Within r²SCAN+rVV10, Ti2VMoS8 (space group Pmm2) is found to have a unit-cell parameter a of 3.253 Å, a length of lattice vector b of 12.12 Å, a lattice parameter c of 5.648 Å, a calculated density of 3.722 g/cm^3 and an average nearest-neighbor distance of 2.397 Å.
TiMoReS6 (space group P3m1) (at 1 GPa) was studied in r²SCAN+rVV10, where its unit-cell parameter a equals 3.238 Å, its lattice parameter c equals 17.62 Å, its calculated density equals 5.422 g/cm^3, its average nearest-neighbor distance equals 2.400 Å, its minimum first-shell distance around Ti equals 2.397 Å and its longest Ti–neighbour distance in the first coordination sphere equals 2.414 Å.
Within PBEsol, L10 NiFe is found to have a unit-cell parameter a of 2.467 Å, a lattice parameter c of 3.534 Å, a calculated density of 8.846 g/cm^3, an average nearest-neighbor distance of 2.467 Å, a minimum first-shell distance around Ni of 2.467 Å and a longest Ni–neighbour distance in the first coordination sphere of 2.483 Å. In the lab, it shows a = 2.533, c = 3.582 Å (tetrataenite, X-ray diffraction). In the lab, NiFe (tetrataenite, P4/mmm) shows a density of 8.275 g/cm³ (calculated from cell).
C10H6Tl2F4N4 (space group C2/m) was studied in r²SCAN+D3(BJ) (remark: doubtful), where its unit-cell parameter a equals 10.20 Å and its length of lattice vector b equals 9.263 Å.
Pd3Sb4 (space group C2/m) (at 7.5 gigapascals) was studied in PBEsol, where its unit-cell parameter a equals 12.45 Å, its length of lattice vector b equals 4.145 Å, its lattice parameter c equals 5.605 Å, its calculated density equals 9.677 g/cm^3, its average nearest-neighbor distance equals 2.662 Å and its average distance from the Pd site to the atoms in its nearest-neighbour shell equals 2.783 Å.
Ca2NCl (space group R-3m) was studied in PBEsol, where its unit-cell parameter a equals 3.618 Å, its lattice parameter c equals 19.61 Å, its calculated density equals 2.904 g/cm^3, its average nearest-neighbor distance equals 2.546 Å, its minimum first-shell distance around Cl equals 2.924 Å and its longest Cl–neighbour distance in the first coordination sphere equals 2.924 Å. Experimentally, it has a = 3.666, c = 19.711 Å.
CoNiGeSi (space group Pm) (under biaxial strain of +1% in the (001) plane) was studied in r2SCAN, where its unit-cell parameter a equals 5.214 Å, its length of lattice vector b equals 3.318 Å, its lattice parameter c equals 5.783 Å, its calculated density equals 7.247 g/cm^3, its average nearest-neighbor distance equals 2.289 Å and its minimum first-shell distance around Si equals 2.247 Å.
Within r2SCAN, MoZrTi2O8 (space group P422) (at 3 GPa) is found to have a unit-cell parameter a of 4.982 Å, a lattice parameter c of 4.865 Å, a calculated density of 5.650 g/cm^3, an average nearest-neighbor distance of 1.932 Å, a minimum first-shell distance around O of 1.887 Å and a longest O–neighbour distance in the first coordination sphere of 1.887 Å.
Within r2SCAN, Cu2ZnGeTe4 (space group I-42m) (-0.5% biaxial strain in the (110) plane) is found to have a unit-cell parameter a of 6.022 Å, a lattice parameter c of 11.93 Å, a calculated density of 5.956 g/cm^3, an average nearest-neighbor distance of 2.573 Å, a minimum first-shell distance around Te of 2.547 Å and a longest Te–neighbour distance in the first coordination sphere of 2.666 Å. As measured, unstrained Cu2ZnGeTe4 (I-42m) has a = 5.999 Å (reported as stannite, Cu/Zn disorder likely, X-ray diffraction). As measured, unstrained Cu2ZnGeTe4 (stannite, I-42m) has a density of 6.067 g/cm³ (300 K, X-ray).
Within rev-vdW-DF2, Ca2Li2STeF2 (space group P4mm) is found to have a unit-cell parameter a of 3.972 Å, a lattice parameter c of 8.930 Å, a calculated density of 3.438 g/cm^3 and an average nearest-neighbor distance of 2.431 Å.
Mg2SnZnO4 (space group P2/m) was studied in HSE06, where its unit-cell parameter a equals 5.507 Å, its length of lattice vector b equals 3.070 Å, its lattice parameter c equals 5.839 Å, its calculated density equals 5.395 g/cm^3, its average nearest-neighbor distance equals 2.121 Å and its β angle of the conventional unit cell equals 112.3 deg.
Within r2SCAN, high-temperature V3O5 (space group C2/c) (at 7.5 GPa) is found to have a unit-cell parameter a of 9.927 Å, a length of lattice vector b of 4.930 Å, a lattice parameter c of 6.939 Å, a calculated density of 4.912 g/cm^3, an average nearest-neighbor distance of 1.885 Å and a minimum first-shell distance around V of 1.812 Å. Experiment gives V3O5 (P2/c) at ambient pressure a density of 4.73 g/cm³.
Pd8Te (space group I4/mmm) (ε_[110] = +1.5%, uniaxial) was studied in r2SCAN, where its unit-cell parameter a equals 8.341 Å, its lattice parameter c equals 4.049 Å, its calculated density equals 11.54 g/cm^3, its average nearest-neighbor distance equals 2.765 Å, its minimum first-shell distance around Pd equals 2.759 Å and its longest Pd–neighbour distance in the first coordination sphere equals 2.865 Å.
Within HSE06+D3, alpha-CF4 (space group C2/c) (at 3 GPa) (remark: doubtful: the pseudopotential, basis or grid may have caused an error) is found to have a unit-cell parameter a of 8.028 Å, a length of lattice vector b of 3.983 Å, a lattice parameter c of 7.745 Å, a calculated density of 2.691 g/cm^3 and a volumetric strain of -17.81 %. In experiments on CF4 (C2/c), a = 8.435, b = 4.32, c = 8.48 Å (diffraction, on the paper's own axes).
Within r2SCAN, Mg2La3Sn (space group Cmmm) is found to have a unit-cell parameter a of 5.359 Å, a length of lattice vector b of 16.19 Å, a lattice parameter c of 4.305 Å, a calculated density of 5.192 g/cm^3, an average nearest-neighbor distance of 3.395 Å and a minimum first-shell distance around La of 3.376 Å.
ordered Cs1.5Rb1.5Bi (space group P3m1) was studied in HSE06, where its unit-cell parameter a equals 6.555 Å, its lattice parameter c equals 11.96 Å, its calculated density equals 4.003 g/cm^3 and its average nearest-neighbor distance equals 3.872 Å.
Within HSE06+D3, C6H8O4 (space group P1) (+2.4% biaxial strain in the (010) plane) is found to have a unit-cell parameter a of 4.543 Å, a length of lattice vector b of 4.498 Å, a lattice parameter c of 8.312 Å, a calculated density of 1.492 g/cm^3, an average nearest-neighbor distance of 1.093 Å and a minimum first-shell distance around O of 0.974 Å. Measurements on C6H8O4 (P1) find a = 4.558, b = 4.747, c = 8.15 Å (293 K, X-ray diffraction, on the paper's own axes).
Within r2SCAN, PdPt5 (space group C2/m) (ε_[010] = -0.75%, uniaxial) is found to have a unit-cell parameter a of 12.17 Å, a length of lattice vector b of 2.759 Å, a lattice parameter c of 5.584 Å, a calculated density of 19.67 g/cm^3, an average nearest-neighbor distance of 2.759 Å and a minimum first-shell distance around Pt of 2.759 Å.
Within r2SCAN, Ti3VO8 (space group Immm) (under biaxial strain of +0.75% in the (100) plane) is found to have a unit-cell parameter a of 5.889 Å, a length of lattice vector b of 6.491 Å, a lattice parameter c of 6.524 Å, a calculated density of 4.295 g/cm^3, an average nearest-neighbor distance of 1.940 Å and a minimum first-shell distance around O of 1.932 Å.
Within r²SCAN+D3(BJ), 3R-NbS2 (space group R3m) (+1% uniaxial strain along [11-20]) is found to have a unit-cell parameter a of 3.328 Å, a lattice parameter c of 18.13 Å, a calculated density of 4.468 g/cm^3, an average nearest-neighbor distance of 2.468 Å, a minimum first-shell distance around S of 2.467 Å and a longest S–neighbour distance in the first coordination sphere of 2.478 Å. Experimentally, unstrained NbS2 (3R, R3m) has a = 3.33, c = 17.81 Å. Experimentally, unstrained NbS2 (rhombohedral, R3m) has a density of 4.4 g/cm³ (298 K).
Within HSE06, LuZnPO (space group R-3m) (ε_[0001] = -1.2%, uniaxial) is found to have a unit-cell parameter a of 3.854 Å, a lattice parameter c of 29.66 Å, a calculated density of 7.504 g/cm^3, an average nearest-neighbor distance of 2.274 Å, a minimum first-shell distance around O of 2.192 Å and a longest O–neighbour distance in the first coordination sphere of 2.288 Å.
Hg3Bi2S2Cl8 (space group C2/m) (under biaxial strain of +0.8% in the (100) plane) was studied in r²SCAN+D3(BJ), where its unit-cell parameter a equals 12.98 Å, its length of lattice vector b equals 7.486 Å, its lattice parameter c equals 9.365 Å, its calculated density equals 5.628 g/cm^3, its average nearest-neighbor distance equals 2.591 Å and its minimum first-shell distance around Hg equals 2.398 Å. Experimentally, Hg3Bi2S2Cl8 (C2/m) has a = 12.938, b = 7.383, c = 9.261 Å (on the paper's own axes). Experimentally, unstrained Hg3Bi2S2Cl8 (monoclinic) has a density of 5.744 g/cm³ (X-ray density).
AuZn5Ga4 (space group R-3m) was studied in r2SCAN, where its unit-cell parameter a equals 3.019 Å, its lattice parameter c equals 61.17 Å, its calculated density equals 8.281 g/cm^3 and its average nearest-neighbor distance equals 2.680 Å.
Within r²SCAN+D3(BJ), C14H16N2Te6 (space group P-1) (at 4 GPa) is found to have a unit-cell parameter a of 4.359 Å, a length of lattice vector b of 10.03 Å, a lattice parameter c of 10.06 Å, a calculated density of 3.783 g/cm^3, an average nearest-neighbor distance of 1.295 Å and an average distance from the Te site to the atoms in its nearest-neighbour shell of 2.087 Å.
Within r2SCAN, In5GaS8 (space group I-4) is found to have a unit-cell parameter a of 9.113 Å, a lattice parameter c of 7.904 Å, a calculated density of 4.555 g/cm^3 and an average nearest-neighbor distance of 2.465 Å.
D019 Ti3In was studied in r2SCAN, where its unit-cell parameter a equals 5.903 Å, its lattice parameter c equals 4.774 Å, its calculated density equals 5.958 g/cm^3, its average nearest-neighbor distance equals 2.929 Å, its minimum first-shell distance around In equals 2.939 Å and its longest In–neighbour distance in the first coordination sphere equals 2.951 Å. Measurements on it find a = 5.92 Å (D0_19 (Ni3Sn type), 298 K, X-ray diffraction).
Within r2SCAN, ZrTiO4 (space group P2/c) is found to have a unit-cell parameter a of 4.907 Å, a length of lattice vector b of 5.190 Å, a lattice parameter c of 5.053 Å, a calculated density of 5.286 g/cm^3, an average nearest-neighbor distance of 1.930 Å and a β angle of the conventional unit cell of 97.41 deg. In the lab, ZrTiO4 (orthorhombic, Pbcn) shows a density of 5.15 g/cm³ (theoretical density from unit cell).
Within HSE06, Cd3Zn5S4Se4 (space group P3m1) is found to have a unit-cell parameter a of 4.038 Å, a lattice parameter c of 26.71 Å, a calculated density of 4.879 g/cm^3, an average nearest-neighbor distance of 2.446 Å, a minimum first-shell distance around Zn of 2.339 Å and a longest Zn–neighbour distance in the first coordination sphere of 2.473 Å.
Within r2SCAN, TaMoCN (space group P3m1) (P3m1 order with 12% unlike pairs) is found to have a unit-cell parameter a of 2.932 Å, a lattice parameter c of 11.50 Å, a calculated density of 11.75 g/cm^3 and an average nearest-neighbor distance of 2.197 Å.
Bi3NbO7 (space group C2221) was studied in r2SCAN, where its unit-cell parameter a equals 7.885 Å, its length of lattice vector b equals 10.91 Å, its lattice parameter c equals 7.614 Å, its calculated density equals 8.432 g/cm^3, its average nearest-neighbor distance equals 2.128 Å and its minimum first-shell distance around O equals 1.908 Å.
CsCl-type cobalt monosilicide was studied in r2SCAN, where its unit-cell parameter a equals 2.763 Å, its calculated density equals 6.853 g/cm^3 and its average nearest-neighbor distance equals 2.393 Å. Measurements on CoSi (FeSi type, P213) find a density of 6.571 g/cm³ (X-ray).
WZrS2Se2 (space group P3m1) was studied in r²SCAN+rVV10, where its unit-cell parameter a equals 3.521 Å, its lattice parameter c equals 12.24 Å, its calculated density equals 6.282 g/cm^3 and its average nearest-neighbor distance equals 2.555 Å.